Calculated properties

## CsCl-type MgTl, neutral C in an interstitial position, 32-atom supercell, Tl-rich conditions
DFT-PBEsol results
formation energy E_f: 2.8 eV

## Os (P63/mmc), under +1.5% of biaxial strain in the (0001) plane
WC results
DOS within ~0.4 eV of EF: 0.608 states/eV per atom

## ordered Sr0.5Ca0.5TiO3, (100) thin film, thickness ≈ 8 Å, Se substituted for the outermost O
PBE0+D3(BJ) results
VBM depth below vacuum: 7.8 eV

## NiAl (No. 65), -2% biaxial strain in the (110) plane
DFT-PBE results
lattice constant a: 4.010 Å
length of lattice vector b: 4.138 Å
cell length c: 2.836 Å

## ordered W0.75Mo0.25Ge0.25Si1.75 (No. 6), Al on the Si site (site 6 of 7), dopant: Al, 14.3%
DFT-PBEsol results
DOS within ~0.4 eV of EF: 0.247 states/eV per atom

## PdNb2S6, neutral S-site vacancy (site 2 of 3) in a sheet, relative to the pure elements, supercell of 27 atoms
DFT-PBEsol results
formation energy E_f: 2.0 eV

## Pt2Mo-type VNi2 (No. 71)
DFT-PBEsol results
average volume per atom: 11 A^3/atom
experimental value: volume 11.57 Å³/atom (diffraction)

## Cr4FeRu3N2 (No. 139)
MACE-MPA-0 (machine-learned potential) results
G_VRH: 127.2 GPa
Young's modulus (Voigt–Reuss–Hill average): 323.8 GPa
highest Gamma-point phonon wavenumber of the calculated cell: 534.1 1/cm
Hill-averaged Poisson ratio: 0.272
longitudinal sound velocity vl (polycrystalline): 6.711 km s⁻¹
speed of sound (shear waves, polycrystal): 3.753 km s⁻¹

## BSb (110) surface (No. 216), slab thickness = 3.7 Å
DFT-PBE results
surface formation energy: 0.9 J/m^2

## LiBiO3 (11-20) surface (No. 167), slab thickness = 10.8 Å
PBE+D3(BJ) results
electron affinity χ: 6.9 eV

## ordered GeSe0.5Te0.5 (No. 26), 2D sheet, layer count 1
rev-vdW-DF2 results
electron affinity χ: 3.7 eV

## hcp Na (0001) surface, slab thickness = 6.2 Å
PBEsol+D3(BJ) results
surface formation energy: 0.3 J/m^2
experimental value: Na (Im-3m): mean surface energy 0.234 J/m² (estimated from the liquid's surface energy at the melting point)

## Ga2Al2PN3 (110) surface (No. 42), slab thickness = 11.9 Å
DFT-PBE results
VBM depth below vacuum: 4.5 eV

## MoCrS2Se2 (P3m1), neutral Se-on-S antisite (next to 3 Cr), 24-atom cell
rev-vdW-DF2 results
mean outward relaxation of the nearest neighbours around the defect: 0.042 Å
maximum change in position of a host atom: 0.043 Å

## Ta2Se (No. 129), Nb on the Ta site (8-fold site), 1 of 16 replaced
r2SCAN+D3(BJ) results
energy of substitution: -0.3 eV

## rock-salt LaP (Fm-3m), (001) surface, 12.0 Å film
DFT-PBE results
remark: doubtful: it includes the strain energy of another functional's geometry
surface formation energy: 0.6 J/m^2

## Sn2S3Se (P3m1), P substituting for S (site 1 of 3), 1 in 12
B3LYP results
M_tot per cell: 1 Bohr magnetons
maximum local spin moment: 0.229 Bohr magnetons

## GaTeCl (No. 58), 2D sheet, 2L
PBE+D4 results
electron affinity χ: 4.3 eV

## GeS (11-20) surface (No. 160), slab thickness = 7.5 Å
DFT-PBEsol results
surface formation energy: 0.3 J/m^2

## FeCoNi (100) surface (No. 107), slab thickness = 5.0 Å
DFT-PBE results
DOS within ~0.2 eV of EF: 1.239 states/eV per atom
spin polarization near the Fermi level: -70.79 %
maximum local spin moment: 2.866 Bohr magnetons

## ScIn3O6 (No. 146)
WC results
average electron effective mass: 0.27 m_0

## In2BAlN4 (No. 82), Zn on the In site (site 2 of 2), 1 of 10 replaced
DFT-PBEsol results
lattice constant a: 4.548 Å
cell length c: 8.484 Å
average distance from the dopant site to its 4 nearest neighbors: 2.106 Å
ΔV_atom/V_atom: -1.227 %

## ordered Sn0.5Ge0.5Se2 (No. 12), 2D sheet, layer count 1
PBE+D3(BJ) results
VBM depth below vacuum: 5.7 eV

## gamma''-Ni3Nb (I4/mmm), (100) surface, 7.3 Å film
DFT-PBEsol results
work function φ: 4.6 eV